Calculated properties

* PdNi2AuIn6 (Pm): SevenNet-0 (machine-learned potential) volume 20.0 Å³ per atom
* Ir1 Mn3 Ni2 Si6 (C2/m, #12): SevenNet-0 (machine-learned potential) volume 11.5 Å³ per atom
* B8 Cr1 W1 (Pmn2$_{1}$, #31), external pressure of 4 GPa: PET-OMat-S (machine-learned potential) volume 7.9 Å³ per atom
* Ba2 Ni1 P2 (I4/mmm, #139): GGA-PBEsol volume 30.1 Å³ per atom
* Br2 Ge1 I1 (C2/m, #12): rev-vdW-DF2 volume 37.8 Å³ per atom
* C6H16O14 (P-1), at 2 GPa: PET-OMAD-S+D3(BJ) (machine-learned potential) volume 6.6 Å³ per atom [measured: C6H16O14 (P-1) at ambient pressure: volume = 7.50 Å³/atom (295 K, diffraction)]
* Al3 Ir1 Ta2 (P6$_{3}$/mmc, #194), external pressure of 16 GPa: r²SCAN-L volume 14.3 Å³ per atom
* SnO2 (P63/mmc): GGA-PBEsol volume 28.6 Å³ per atom [measured: SnO2 (P42/mnm): volume = 11.92 Å³/atom (diffraction)]